| formula | space group | system | functional | result | experimental value |
|---|---|---|---|---|---|
| Cu2SnS3 | Cc | at 9 GPa | GGA-PBEsol | lattice constant a 6.402 Å; lattice constant b 11.07 Å; lattice constant c 6.406 Å; density 5.314 g/cm³; mean distance to the nearest neighbour 2.223 Å; shortest distance from Sn to its first shell of neighbours 2.363 Å | Cu2SnS3 (Cc): a = 6.66, b = 11.54, c = 6.66 Å (powder, XRD, on the paper's own axes); Cu2SnS3 (monoclinic, Cc) at ambient pressure: density = 4.708 g/cm³ (single crystal, X-ray density) |
| ordered Sn$_{0.5}$Ge$_{0.3}$Si$_{0.2}$ | Cm | - | r²SCAN | lattice constant a 14.23 Å; lattice constant b 4.301 Å; lattice constant c 10.52 Å; density 5.130 g/cm³; mean distance to the nearest neighbour 2.566 Å; β of the conventional cell 119.3 ° | - |
| ordered GaP$_{0.2}$As$_{0.8}$ | R3m | - | r²SCAN | lattice constant a 3.977 Å; lattice constant c 48.69 Å; density 5.074 g/cm³; mean distance to the nearest neighbour 2.423 Å | - |
| BaCu$_2$MgP$_2$ | P$\bar{3}$m1 | (11$\bar{2}$0) in-plane biaxial strain of +0.5% | r²SCAN | lattice constant a 4.078 Å; lattice constant c 7.890 Å; density 5.144 g/cm³; mean distance to the nearest neighbour 2.575 Å; shortest distance from Cu to its first shell of neighbours 2.361 Å; longest distance from Cu to its first shell of neighbours 2.370 Å | - |
| NbPt | Amm2 | - | r²SCAN | lattice constant a 4.671 Å; lattice constant b 8.331 Å; lattice constant c 5.116 Å; density 14.41 g/cm³; mean distance to the nearest neighbour 2.720 Å; shortest distance from Nb to its first shell of neighbours 2.693 Å | - |
| AsB$_3$PSb | Imm2 | - | r²SCAN | lattice constant a 3.427 Å; lattice constant b 3.430 Å; lattice constant c 14.66 Å; density 5.013 g/cm³; mean distance to the nearest neighbour 2.071 Å; shortest distance from P to its first shell of neighbours 2.018 Å | - |
| Ni$_6$Si$_4$Zr | P$\bar{6}$m2 | - | r²SCAN | lattice constant a 6.521 Å; lattice constant c 3.592 Å; density 6.975 g/cm³; mean distance to the nearest neighbour 2.303 Å | - |
| O$_8$SiSn$_6$ | F$\bar{4}$3m | external pressure of 5 GPa | HSE | lattice constant a 10.05 Å; density 5.673 g/cm³; mean distance to the nearest neighbour 1.924 Å; shortest distance from Si to its first shell of neighbours 1.631 Å; longest distance from Si to its first shell of neighbours 1.631 Å; change in volume -9.068 % | - |